First-principles data

ZrSnSe4, atomically thin sheet, +3% biaxial strain in its plane by r²SCAN (remark: without LO-TO splitting) => maximum zone-center phonon frequency (no LO-TO splitting) 241 cm-1
TaRu3 (Pm-3m) by PBE (remark: without LO-TO splitting) => maximum zone-center phonon frequency (no LO-TO splitting) 197 cm-1
HfTaTi2O8 (Cmmm) by SevenNet-l3i5 (machine-learned potential) (remark: without LO-TO splitting) => maximum zone-center phonon frequency (no LO-TO splitting) 690 cm-1
ScYAl2O6 (I-42m) by SevenNet-l3i5 (machine-learned potential) (remark: without LO-TO splitting) => maximum zone-center phonon frequency (no LO-TO splitting) 768 cm-1
BaBC7 (Amm2) by PET-OMAD-S (machine-learned potential) (remark: without LO-TO splitting) => maximum zone-center phonon frequency (no LO-TO splitting) 1417 cm-1
Ag4GeSiSb4 (Amm2) by PET-OMAD-S (machine-learned potential) (remark: without LO-TO splitting) => maximum zone-center phonon frequency (no LO-TO splitting) 350 cm-1
Cu3AgCl4 (P-43m) by PET-OMAD-S+D3(BJ) (machine-learned potential) (remark: without LO-TO splitting) => maximum zone-center phonon frequency (no LO-TO splitting) 259 cm-1
CaZnO2 (P-6m2) by rigid-ion Morse (force field) (remark: without LO-TO splitting) => maximum zone-center phonon frequency (no LO-TO splitting) 660 cm-1
InN, +0.75% shear strain between [11-20] and [0001] by PBEsol (remark: without LO-TO splitting) => maximum zone-center phonon frequency (no LO-TO splitting) 561 cm-1 [lab value: InN (F-43m): highest zone-centre phonon 457 cm⁻¹ (film, Raman scattering)]
antifluorite Mg2Sn (Fm-3m), on the lattice of Mg2Pb by PBEsol (remark: without LO-TO splitting) => maximum zone-center phonon frequency (no LO-TO splitting) 204 cm-1 [lab value: unstrained Mg2Sn (antifluorite, Fm-3m): highest zone-centre phonon 221 cm⁻¹ (ceramic, 300 K, Raman spectroscopy)]
Na6Cl5Br (Cmmm) by PBE (remark: without LO-TO splitting) => maximum zone-center phonon frequency (no LO-TO splitting) 191 cm-1
A-type Gd2O3, -1.5% uniaxial strain along [1-100] by r²SCAN (remark: without LO-TO splitting) => maximum zone-center phonon frequency (no LO-TO splitting) 481 cm-1 [lab value: unstrained Gd2O3 (Ia-3): highest zone-centre phonon 569 cm⁻¹ (powder, Raman)]